DFT results

When chromous bromide (CrBr2) in C2/m is calculated with EV93, the maximum spin magnetic moment on a single atom is 3.712 Bohr magnetons.
When Cs2Li2RhO4 in Immm (+3% biaxial strain in the (001) plane) is calculated with DFT (r2SCAN), the maximum spin magnetic moment on a single atom is 0.586 Bohr magnetons and the average in-plane stress (tensile positive) is 3.949 GPa.
We ran mBEEF on Am2BrClO2 in P4mm and found that its maximum spin magnetic moment on a single atom is 6.147 Bohr magnetons.
When Bi2ClO4Sm in P4/mmm is calculated with DFT (r2SCAN) (remark: doubtful: the cell isn't fully relaxed), the maximum spin magnetic moment on a single atom is 4.958 Bohr magnetons.
We ran vdW-DF-cx on ZnMn2CrO6 in R3 and found that its maximum spin magnetic moment on a single atom is 3.096 Bohr magnetons.
We ran rSCAN on AlCrHfRu in F-43m and found that its maximum spin magnetic moment on a single atom is 3.247 Bohr magnetons.
We ran DFT (PBEsol) on CsI6MnSc in P312 ((0001) plane strained biaxially by -3%) and found that its maximum spin magnetic moment on a single atom is 4.294 Bohr magnetons, its magneto-crystalline anisotropy energy per atom (positive values indicate an easy axis) is -0.002 meV/atom, its MCA energy density (+ easy axis, − easy plane) is -0.008 MJ/m³, its orbital moment of the most magnetic element is 0.030 Bohr magnetons, its strain-induced change in total energy is 5.795 meV/atom and its average in-plane stress (tensile positive) is -0.706 GPa.
When cubic SrVO3 in Pm-3m (+1% uniaxial strain along [110]) is calculated with DFT (PBEsol) (remark: doubtful), the maximum spin magnetic moment on a single atom is 0.255 Bohr magnetons.
We ran DFT (PBEsol) on FeNbGe2 in Pmmn (spins up-up-down-down) and found that its maximum spin magnetic moment on a single atom is 2.102 Bohr magnetons and its density of states N(E) averaged over approximately E_F ± 0.4 eV is 0.743 states/eV per atom.
In experiments on MnWO4 (P2/c), the ordered moment is 4.6 μB (for Mn, at a low temperature, by neutron powder diffraction, on a polycrystal). We ran PBEsol+U on manganese tungsten oxide (MnWO4) in P2/c and found that its maximum spin magnetic moment on a single atom is 4.108 Bohr magnetons.
We ran AM05 on Ca2CuF8 in C2/m and found that its maximum spin magnetic moment on a single atom is 0.000 Bohr magnetons.
When Cu4Ni2SiGeO10 in Cm (+2.25% uniaxial strain along [001]) is calculated with DFT (r2SCAN), the maximum spin magnetic moment on a single atom is 1.696 Bohr magnetons, the strain-induced change in total energy is 3.684 meV/atom and the σ_uniaxial (tensile > 0) is 4.573 GPa.
We ran hybrid DFT (HSE06) on Bi2KO6Ru in R3 (under biaxial strain of -3.6% in the (0001) plane, other dimensions fixed) and found that its maximum spin magnetic moment on a single atom is 1.943 Bohr magnetons.
We ran DFT (r2SCAN) on NiO2Zn in Pmmm and found that its maximum spin magnetic moment on a single atom is 1.559 Bohr magnetons.
When gamma-F6Na2U is calculated with r²SCAN+SOC, the maximum spin magnetic moment on a single atom is 1.920 Bohr magnetons and the maximum on-site orbital magnetic moment (absolute value) is 0.944 Bohr magnetons.
We ran hybrid DFT (HSE06) on Sb2CrO2S3 in I4/mmm (spins alternating (110) planes) and found that its maximum spin magnetic moment on a single atom is 2.976 Bohr magnetons.